First-principles data

* lithium cyanide (space group Pnma, No. 62): PET-OMat-S+D3(BJ) (machine-learned potential) volume 15.5 Å³ per atom [experiment: volume 17.69 Å³/atom (diffraction)]
* Co1 In1 Ir1 Sc1 (space group F-43m, No. 216): r2SCAN+rVV10 volume 15.6 Å³ per atom
* Cd1 I6 Pb2 (space group P-31m, No. 162): PET-OMAD-S+D3(BJ) (machine-learned potential) formation energy -0.90 eV per atom
* V2PdCu (space group P4/mmm): r2SCAN+rVV10 density of states within about 0.4 eV of the Fermi level 0.936 states/eV per atom
* In4 S3 Se5 Zn2 (space group Pm, No. 6): r2SCANh theoretical band gap 0.91 eV
* Co1 Fe1 Mn1 V1 (space group F-43m, No. 216): AM05 (remark: doubtful) net magnetic moment 1.20 μB per atom
* Sr5PtAg2 (space group P-1), Co substituting for Pt, 1 in 4: HSE06 density of states within about 0.4 eV of the Fermi level 0.518 states/eV per atom
* Cr3 Pd2, (110) thin film, about 8 Å thick, with Ta for the outermost Cr: rev-vdW-DF2 (remark: doubtful) work function 4.84 eV
* (10-10) Al1 Co3 Zr2 surface (space group P6_3/mmc, No. 194), 4.4 Å film: PBEsol+SOC work function 3.62 eV
* chalcopyrite copper gallium disulfide, Pt replacing Ga (PtGa), 1 in 8: mBEEF (remark: doubtful: the moment doesn't fit the electron count, so bands are partly filled on this k-mesh) net spin moment of the cell 1.593 μB, largest spin moment on one atom 0.521 μB
* La1 Ni1 O3 (space group R-3c, No. 167), vanadium replacing Ni, 1 in 8: LDA (remark: doubtful) density of states within about 0.4 eV of the Fermi level 0.351 states/eV per atom
* N8 Sc5 Y3 (space group C2/m, No. 12), As replacing N (AsN) (site 1 of 4), 1 in 16: r²SCAN lattice constant a 21.80 Å, lattice constant b 3.349 Å, lattice constant c 5.810 Å, mean distance from the doped site to its 6 nearest neighbours 2.523 Å, change in volume per atom 4.664 %
* As1 Ba1 Sb1 (space group P2_1/m, No. 11): r2SCAN-L (remark: doubtful: it includes the strain energy of another functional's geometry) formation energy -0.91 eV per atom
* Al1 Fe6 In3 Si6 (space group P1, No. 1): HSE06 volume 13.1 Å³ per atom
* HfTi2Al4 (space group I4/mmm), (101) surface, 4.1 Å film: r2SCAN+SOC density of states within about 0.2 eV of the Fermi level 1.410 states/eV per atom
* Bi1 Rh1 S2 (space group R-3m, No. 166), Se replacing S (SeS), 1 in 14: optPBE-vdW substitution energy 0.42 eV
* Ag5 Al9 Cu1 (space group C2, No. 5): EAM (force field) (remark: doubtful: it relaxed to a cell whose proportions differ from the given one's by over 8%) shear modulus (Hill average) 32.83 GPa, Young's modulus (Hill average) 89.35 GPa, highest zone-centre vibration of the computed cell 275.2 cm⁻¹, energy of mixing from Ag2Al3 and Cu2Al3 in the Immm structure 2.399 meV/atom, Poisson's ratio (Hill average) 0.361, longitudinal speed of sound in a polycrystal 5.138 km/s
* Nb1 S8 Zr3 (space group R-3m, No. 166), neutral S monovacancy (VS) (next to 3 Zr), 24-atom cell: rVV10 density of states within about 0.4 eV of the Fermi level 0.546 states/eV per atom
* Hf1 O6 Sr2 Ti1 (space group C2/m, No. 12), Zr replacing Ti (ZrTi), 1 in 4: HSE06 substitution energy -0.50 eV
* B2 CoGa (space group Pm-3m, No. 221), Cd replacing Ga (CdGa), 1 in 16: LDA (remark: doubtful: it includes the strain energy of another functional's geometry) substitution energy 1.57 eV
* Ag2 Al9 Ti1 (space group P4/mmm, No. 123), neutral Ag monovacancy (VAg), 48-atom cell: OFR2 density of states within about 0.4 eV of the Fermi level 0.409 states/eV per atom
* As2 Ca1 Ni2 Y1 (space group P-3m1, No. 164), Na replacing Ca (NaCa), 1 in 4: r2SCAN+SOC density of states within about 0.4 eV of the Fermi level 0.533 states/eV per atom
* (010) Cu3 Ni2 Pt1 surface (space group Cm, No. 8), 3.9 Å film: HSE06 (remark: doubtful) spin polarisation near the Fermi level -3.51 %
* (11-20) Br6 Ca1 Cs1 In1 surface (space group P312, No. 149), 7.2 Å film: r²SCAN electron affinity 4.15 eV